DFT results

NbSbF10 in P-1, (01-4) surface | r²SCAN+rVV10 | surface energy γ 0.15 J m⁻²
monoclinic AuSe in #12 | r²SCAN with spin-orbit coupling | band gap calculated with r2SCAN including spin-orbit coupling 0.04 eV
CsRbIn2O3 in P213 | r²SCAN | G 23 GPa | Young's modulus 60 GPa
PdAs2 in Pnnm | r²SCAN | average volume per atom 18.8 Å3/atom [experiment: PdAs2 (Pa-3): volume = 17.87 Å³/atom (diffraction)]
tetragonal GeSiSe4 in #82 | r²SCAN+rVV10 | G 16 GPa | Young's modulus 40 GPa
Be5NiTe6 in P42/mmc | HSE | calculated energy band gap 1.38 eV
cubic Be3WN4 in #215, carriers: holes | HSE | HSE06 minimum direct VB1–VB2 splitting near the VBM 0.18 eV
monoclinic Zr9S2 in #14, wavelength: 633, thickness: 10 | PBEsol, from the optical spectrum | Drude plasma frequency 1.73 eV
(101)-oriented monoclinic Sc3Se4 surface in #12 | r²SCAN | work function φ 3.79 eV
tetragonal Cu2ZnO4 in #141 | phonons at Γ and the response to a field (r²SCAN+U) | εs (AMSET input) 10.8 | effective polar phonon energy 48 meV
anatase (TiO2) | optB86b-vdW | crystal density 3.86 g/cm³ [experiment: density = 3.9 g/cm³ (anatase, theoretical density)]
TaAs4O8F in P4mm, (101) surface | r²SCAN (remark: may be polar) | surface energy γ 0.39 J m⁻²
trigonal In4Te5 in #164 | r²SCAN+rVV10 | E_f -0.40 eV atom⁻¹
rhombohedral La4MgAl2SiO12 in #148 | r²SCAN | total magnetic moment per atom 0.00 μB per atom
Ta2V4O9 in R-3 | r²SCAN+U | E_f -2.64 eV atom⁻¹
monoclinic NiPtO3 in #14 | r²SCAN+U | B0 218 GPa